{"formula": "tetragonal Pb₄HgS₅", "sg": "I4̄m2, No. 119", "xc": "MACE-MPA-0 (machine-learned potential)", "remark": "without LO-TO splitting", "highest optical phonon frequency at Γ [cm-1]": 214}
{"formula": "monoclinic SbAl₅P₃As₃", "sg": "Cm, No. 8", "xc": "GFN1-xTB (tight binding)", "remark": "without LO-TO splitting", "highest optical phonon frequency at Γ [cm-1]": 438}
{"formula": "CuPt-ordered InGaP₂", "xc": "GGA-PBEsol", "remark": "without LO-TO splitting", "highest optical phonon frequency at Γ [cm-1]": 352, "measured": "InGaP2 (alloy, F-43m): highest zone-centre phonon = 372 cm⁻¹ (infrared transmission)"}
{"formula": "rhombohedral TiRuO₃", "sg": "R3c, No. 161", "xc": "MACE-MPA-0 (machine-learned potential)", "remark": "without LO-TO splitting", "highest optical phonon frequency at Γ [cm-1]": 537}
{"formula": "half-Heusler TiCoSb", "case": "under 4 GPa pressure", "xc": "GGA-PBEsol", "remark": "without LO-TO splitting", "highest optical phonon frequency at Γ [cm-1]": 277, "measured": "TiCoSb (half-Heusler, F-43m) at ambient pressure: highest zone-centre phonon = 264 cm⁻¹ (300 K, Raman spectroscopy)"}
{"formula": "InAlN2", "sg": "P3m1", "xc": "GGA-PBE", "remark": "without LO-TO splitting", "highest optical phonon frequency at Γ [cm-1]": 693}
{"formula": "3R-WS₂", "xc": "PBE+D3(BJ)", "remark": "without LO-TO splitting", "highest optical phonon frequency at Γ [cm-1]": 433, "measured": "WS2 (P63/mmc): highest zone-centre phonon = 438.3 cm⁻¹ (powder, 300 K, infrared reflectance)"}
{"formula": "orthorhombic HfTa₂MoC₄", "sg": "Pmm2, No. 25", "xc": "PET-OMAD-S (machine-learned potential)", "remark": "without LO-TO splitting", "highest optical phonon frequency at Γ [cm-1]": 695}
{"formula": "tetragonal MgAlCH", "sg": "P4/mmm, No. 123", "case": "-0.75% [110] uniaxial strain", "xc": "RPBE", "remark": "without LO-TO splitting", "highest optical phonon frequency at Γ [cm-1]": 916}
{"formula": "CsCl-type MgAg", "case": "under biaxial strain of +1.5% in the (111) plane", "xc": "r²SCAN", "remark": "without LO-TO splitting", "highest optical phonon frequency at Γ [cm-1]": 209}
{"formula": "tetragonal Sn₂STe", "sg": "P4/mmm, No. 123", "xc": "r²SCAN", "remark": "without LO-TO splitting", "highest optical phonon frequency at Γ [cm-1]": 98}
{"formula": "trigonal W₄Se₇Te", "sg": "P3m1, No. 156", "xc": "PBE+D3(BJ)", "remark": "without LO-TO splitting", "highest optical phonon frequency at Γ [cm-1]": 303}
{"formula": "Na2Zn3GeAs4", "sg": "C222", "xc": "PET-OMat-S (machine-learned potential)", "remark": "without LO-TO splitting", "highest optical phonon frequency at Γ [cm-1]": 234}
{"formula": "cubic Ir₃Pd", "sg": "Pm3̄m, No. 221", "xc": "PET-OMat-S (machine-learned potential)", "remark": "without LO-TO splitting", "highest optical phonon frequency at Γ [cm-1]": 201}
{"formula": "tetragonal ZrSi₄Ge₅", "sg": "I4̄m2, No. 119", "xc": "SevenNet-0 (machine-learned potential)", "remark": "without LO-TO splitting", "highest optical phonon frequency at Γ [cm-1]": 346}
{"formula": "orthorhombic NiSi", "sg": "Pmmn, No. 59", "xc": "LDA", "remark": "without LO-TO splitting", "highest optical phonon frequency at Γ [cm-1]": 432, "measured": "NiSi (Pnma): highest zone-centre phonon = 398 cm⁻¹ (film, Raman scattering at room temperature)"}
{"formula": "AlN", "case": "+0.8% [0001] uniaxial strain", "xc": "PET-OMat-S (machine-learned potential)", "remark": "without LO-TO splitting", "highest optical phonon frequency at Γ [cm-1]": 701, "measured": "AlN (F-43m): highest zone-centre phonon = 646 cm⁻¹ (film, infrared spectroscopic ellipsometry)"}
{"formula": "MgZnO2", "sg": "Pmc21", "case": "-0.8% uniaxial strain along [100]", "xc": "rigid-ion Morse (force field)", "remark": "without LO-TO splitting", "highest optical phonon frequency at Γ [cm-1]": 644}
{"formula": "hexagonal Li₃P", "sg": "P6/mmm, No. 191", "xc": "LDA", "remark": "without LO-TO splitting", "highest optical phonon frequency at Γ [cm-1]": 564}
{"formula": "tetragonal Sn₂GeSi", "sg": "P4̄m2, No. 115", "case": "under 1.5 GPa pressure", "xc": "LDA", "remark": "without LO-TO splitting", "highest optical phonon frequency at Γ [cm-1]": 358}
{"formula": "hexagonal MoP", "xc": "revPBE", "remark": "without LO-TO splitting", "highest optical phonon frequency at Γ [cm-1]": 394, "measured": "highest zone-centre phonon = 409 cm⁻¹ (single crystal, Raman at room temperature)"}
{"formula": "trigonal TiO₂", "sg": "P3₂21, No. 154", "xc": "PW91", "remark": "without LO-TO splitting", "highest optical phonon frequency at Γ [cm-1]": 967, "measured": "TiO2 (rutile, P42/mnm): highest zone-centre phonon = 826 cm⁻¹ (single crystal, B2g mode)"}
{"formula": "tetragonal LaOCl", "sg": "P4/nmm, No. 129", "case": "in the unit cell of YOCl", "xc": "PET-OMat-S+D3(BJ) (machine-learned potential)", "remark": "without LO-TO splitting", "highest optical phonon frequency at Γ [cm-1]": 521}
{"formula": "cubic K2SiF6", "sg": "Fm-3m", "xc": "GGA-PBEsol", "remark": "without LO-TO splitting", "highest optical phonon frequency at Γ [cm-1]": 724, "measured": "highest zone-centre phonon = 722 cm⁻¹ (cubic, powder, infrared and INS)"}